DFT results

half-Heusler HfPdSn [F-43m, No. 216] by BLYP => formation enthalpy -0.64 eV atom⁻¹
cesium bismuth telluride [C2/m, No. 12] by PBE0 => theoretical Eg (direct) 1.38 eV [expt.: band gap = 0.08 eV (approximate)]
aragonite calcium carbonate [Pnma, No. 62] by r2SCAN+D4 => lattice parameter along the a axis 5.668 Å, unit-cell edge length b 4.945 Å, unit cell dimension c 7.915 Å [expt.: a = 5.739, b = 4.962, c = 7.971 Å (diffraction, on the paper's own axes)]
rutile germanium dioxide [P42/mnm, No. 136] by HSEsol => cell volume per atom 9.1 Å³/atom [expt.: volume = 9.26 Å³/atom (diffraction)]
Ga1 Mo4 S8 [F-43m, No. 216] by r2SCAN+D4 => net magnetization 0.08 Bohr magnetons per atom
rock-salt calcium selenide by revPBE+D3 => νTO(Γ) 192 cm-1 [expt.: zone-centre TO phonon = 168 cm⁻¹]
strontium hydroxide [Pnma, No. 62] by r²SCAN => formation enthalpy -1.97 eV atom⁻¹ [expt.: formation enthalpy = -959 kJ/mol, or -1.988 eV/atom (298 K)]
lanthanum calcium oxyborate [Cm, No. 8] by DFT-LDA => elastic stiffness constant C33 170 GPa, elastic stiffness constant C44 32.1 GPa, elastic stiffness constant C66 49.1 GPa
In1 K1 Se2 [C2/c, No. 15] by GGA-PBEsol => lattice parameter along the a axis 11.431 Å, unit-cell edge length b 11.443 Å, unit cell dimension c 15.645 Å, unit-cell angle β 100.49 °
MgCr2O4 [Cmcm] by r²SCAN => isotropic Young's modulus 271 GPa, elastic stiffness constant C11 398 GPa, elastic stiffness constant C12 123 GPa, elastic stiffness constant C13 78.0 GPa, elastic stiffness constant C44 133 GPa
C15 YIr2 [Fd-3m] by HSE => cell volume per atom 17.7 Å³/atom [expt.: volume = 17.75 Å³/atom (diffraction)]
Co3Al2Si3O12 [Ia-3d] by vdW-DF-cx => K0 179 GPa
vanadyl molybdate [P4/n, No. 85], cell and atomic positions from r²SCAN+U+rVV10 by TASK => theoretical Eg 1.23 eV [expt.: optical gap = 0.9 eV (direct allowed plot, lower of two edges, photoacoustic spectroscopy)]
PbO [P4/nmm] by BLYP (remark: it relaxed far from the starting structure; of the electrons alone, at long wavelengths) => index of refraction (n) 1.62, linear birefringence 0.443 [expt.: refractive index = 2.665 (litharge), size of the birefringence = 0.13 (litharge, at 671 nm, ordinary minus extraordinary index, Li light)]
Cs2KMnF6 [Fm-3m] by r2SCAN+D4 => formation enthalpy -3.06 eV atom⁻¹
Mn2Al3Si3O11(OH)3 [P21/m] by PBE+U => theoretical Eg (direct) 3.89 eV
paramelaconite (Cu4O3) by AM05 => cell volume per atom 11.8 Å³/atom [expt.: volume = 12.09 Å³/atom (diffraction)]
CeOs4P12 [Im-3] by revTPSS => cell volume per atom 15.3 Å³/atom
antifluorite Mg2Sn [Fm-3m] by OFR2 => K0 54 GPa [expt.: bulk modulus = 41.3 GPa (Voigt average from measured stiffnesses)]
vysotskite (palladium sulfide) [P42/m, No. 84] by HSE => theoretical Eg (direct) 1.10 eV [expt.: optical gap = 1.6 eV (at an unstated temperature)]
AlB2-type titanium diboride by vdW-DF3-opt2 => K0 260 GPa [expt.: bulk modulus = 256 GPa (hexagonal, from single-crystal elastic constants)]
orthorhombic lead chloride by HSE06, corrected for spin-orbit coupling => theoretical Eg (direct) 4.32 eV [expt.: band gap = 4.86 eV (orthorhombic, 5 K, from n=1 and n=2 excitons, assumed hydrogenic, exciton series)]
cubic barium fluoride [Fm-3m, No. 225] by r2SCAN0 => theoretical Eg (direct) 10.02 eV [expt.: smallest direct gap = 11.0 eV (fluorite, single crystal, Γ15-Γ1 interband transition, above exciton peak, reflection spectra)]
C14 YOs2 [P63/mmc, No. 194] by DFT-LDA => lattice parameter along the a axis 5.221 Å, unit cell dimension c 8.748 Å [expt.: a = 5.307, c = 8.786 Å (MgZn2 type (C14))]
Ga4 Mn1 [Im-3m, No. 229] by optB88-vdW (remark: in its own antiferromagnetic order) => net magnetization 0.00 Bohr magnetons per atom
tetragonal bismuth oxychloride [P4/nmm, No. 129], using the r2SCAN-rVV10 relaxed structure by TASK => theoretical Eg 3.88 eV [expt.: band gap = 3.4 eV (optical gap)]
bismuth silicon oxide [I23, No. 197], r2SCAN-optimized structure by evGW0 => theoretical Eg (direct) 4.26 eV
Bi1 Ge1 Rb1 S4 [P21/c, No. 14] by BLYP (remark: it relaxed far from the starting structure) => lattice parameter along the a axis 7.033 Å, unit-cell edge length b 7.682 Å, unit cell dimension c 18.554 Å, unit-cell angle β 105.13 °
SrHfO3 [Pnma], on the r2SCAN structure by DD-r2SCANH with spin-orbit coupling => theoretical Eg (direct) 6.85 eV [expt.: SrHfO3 (Pnma): band gap = 6.1 eV (film, spectroscopic ellipsometry)]
clathrate-I Ba4Cu3Ge20 by MS2 => lattice parameter along the a axis 10.596 Å [expt.: a = 10.676 Å (diffraction)]
spinel nickel chromite [Fd-3m, No. 227] by HSEsol => formation enthalpy -2.15 eV atom⁻¹ [expt.: formation enthalpy = -1375.7 kJ/mol (cubic, 298 K)]
zircon-type yttrium arsenate by vdW-DF2 => formation enthalpy -2.54 eV atom⁻¹